Simulation summary

Pd₈AuSn₆(112̄0) surface in R3̄, 7.8 Å film | HSE06 (remark: doubtful: it includes the strain energy of another functional's geometry) | surface energy σ: 1.12 J/m2
In₃AlSbAs₃ in Amm2 | r²SCAN (remark: doubtful: the gap is so narrow that the bands may be inverted) | CBM effective mass: 0.03 mₑ
ditantalum silicide (Ta₂Si) in Pnma, Ru at the Ta position (Ru_Ta) (10-fold site), 1 in 16 | r²SCAN | average DOS within approximately ±0.4 eV of the Fermi level: 0.459 states/eV per atom
TaPt in P4/nmm, Pd at the Pt position (Pd_Pt), 1 in 16 | GGA-PBEsol | average DOS within approximately ±0.4 eV of the Fermi level: 0.507 states/eV per atom
Ag₂In, (101)-cut slab, about 8 Å thick ({610} on the underlying cubic axes), with Sn for the outermost In | GGA-PBEsol | average distance from each atom to its closest neighbor: 2.859 Å | distance between the outermost atomic planes: 7.550 Å | d_NN between a substituted site and the rest of the film: 2.873 Å
LuSbI₆ in C2, two-dimensional (2D) nanosheet, 3 layers | MACE-MPA-0+D3(BJ) (machine-learned potential) | cleavage energy: 0.20 J/m2
Cd₂HgZnTe₄ in Amm2 | HSE06 | atomic volume: 33.7 Å³/atom
Mg₁₄NbGa in P6̄m2, neutral vacancy on the Mg sublattice (V_Mg) (next to 12 Mg), 32-atom cell, from the pure elements | SevenNet-l3i5 (machine-learned potential) | ΔE_f: 0.37 eV
HP2-silicon(IV) sulfide in P2₁/c, Ru at the Si position (Ru_Si) (site 1 of 3), 1 in 12 | HSE06 | substitutional energy: 2.30 eV
Ta₄Nb₂TiC₇ in Cm | GGA-PBEsol | average DOS within approximately ±0.4 eV of the Fermi level: 0.343 states/eV per atom
Ca₂Pd₆Ga in C2/m | r²SCAN | minimum nearest-neighbour distance: 2.456 Å
C54 RuAl₂(010) surface, 6.0 Å film | GGA-PBEsol | calculated energy gap: 0.00 eV; vs measured: bulk RuAl2 (Fddd): band gap 0.3 eV (polycrystal, 95% dense, Arrhenius fit of resistivity above 500 K)
In₅Ga₃Se₈ in Pm, S at the Se position (S_Se) (site 8 of 8), 6.25% S | rVV10 | calculated HOMO-LUMO energy gap ΔE_HL: 0.000 eV
Ti₂PtNiAl₂(112̄0) surface in P6̄m2, 4.3 Å film | r2SCAN+rVV10 | work function: 4.75 eV
BaCa₆Mg₂ in P4/mmm, neutral vacancy on the Mg sublattice (V_Mg), 36-atom cell | HSEsol | average DOS within approximately ±0.4 eV of the Fermi level: 0.949 states/eV per atom
SrRhAs(112̄0) surface in P6₃/mmc, 6.2 Å film | HSE06 | average DOS within approximately ±0.2 eV of the Fermi level: 0.454 states/eV per atom
Pt₂Al in Pnma, Pd at the Pt position (Pd_Pt) (site 2 of 2), 12.5% Pd | r²SCAN | a-axis lattice constant: 5.410 Å | unit-cell edge length b: 4.076 Å | length of lattice vector c: 7.920 Å | average nearest-neighbor distance at the 13-coordinate dopant site: 2.795 Å | change in cell volume per atom: -0.261 %
HfWO₄ in Cmmm | GGA-PBEsol | Debye characteristic temperature from elastic data: 414.8 K
Ta₄CN₃(112̄0) surface in P6̄m2, 4.4 Å film | HSE06 | calculated energy gap: 0.00 eV
Al₅BN₃As₃ in P3m1, Si at the As position (Si_As) (site 3 of 3), 1 in 12 | r²SCAN | a-axis lattice constant: 3.399 Å | length of lattice vector c: 17.46 Å | average nearest-neighbor distance at the 4-coordinate dopant site: 2.333 Å | change in cell volume per atom: -0.625 %
NbMoS₂Se₂ in C2/m | MS1 (remark: doubtful: it includes the strain energy of another functional's geometry) | formation enthalpy: -0.82 eV/atom
Sr₂H₃B₅O₁₁ in C2, neutral vacancy on the O sublattice (V_O) (site 6 of 6), 42-atom cell, from the pure elements | r²SCAN | ΔE_f: 6.49 eV
NaRuBi₂O₆ in R3, neutral interstitial Na (Naᵢ), 30-atom cell | SCAN | average DOS within approximately ±0.4 eV of the Fermi level: 0.476 states/eV per atom
Cd₄Hg₂Se₃Te₃ in P3m1, neutral Te antisite on the Se site (Te_Se) (site 1 of 3), 36-atom cell | LDA | calculated HOMO-LUMO energy gap ΔE_HL: 0.000 eV
Rh₄CuNiAl₆ in C2/m | r²SCAN (remark: doubtful: the cells may differ in a second way, such as a distortion that only some of them made, so their differences needn't come from the stated change) | average DOS within approximately ±0.4 eV of the Fermi level: 0.372 states/eV per atom
Zr₅InPb₃ in P6₃/mcm, Ga at the In position (Ga_In), 1 in 4 | optPBE-vdW | average DOS within approximately ±0.4 eV of the Fermi level: 0.687 states/eV per atom
NbPb₂ in Fddd | HSE06 | formation enthalpy: 0.08 eV/atom
DyCd in Pm-3m, (110) surface, 10.5 Å film | GGA-PBEsol | average distance from each atom to its closest neighbor: 3.163 Å | vertical distance between the film's topmost and bottommost nuclei: 7.938 Å | minimum nearest-neighbour distance: 3.151 Å
ZrRuRhGa in F4̄3m | r²SCAN | formation enthalpy: -0.84 eV/atom
SmB₂C₂(101) surface in P4/mbm, 7.6 Å film | GGA-PBEsol | average DOS within approximately ±0.2 eV of the Fermi level: 1.618 states/eV per atom | electron spin polarization in an energy window around E_F: 94.36 % | maximum spin magnetic moment on a single atom: 5.414 Bohr magnetons
NbPd₂, (110)-cut slab, about 9 Å thick, with Hf for the outermost Nb | HSE12s | average DOS within approximately ±0.2 eV of the Fermi level: 0.440 states/eV per atom
MgCd₂Hg₄Te₇ in P1, Al at the Cd position (Al_Cd) (site 2 of 2), 1 in 4 | r²SCAN (remark: doubtful) | substitutional energy: 0.61 eV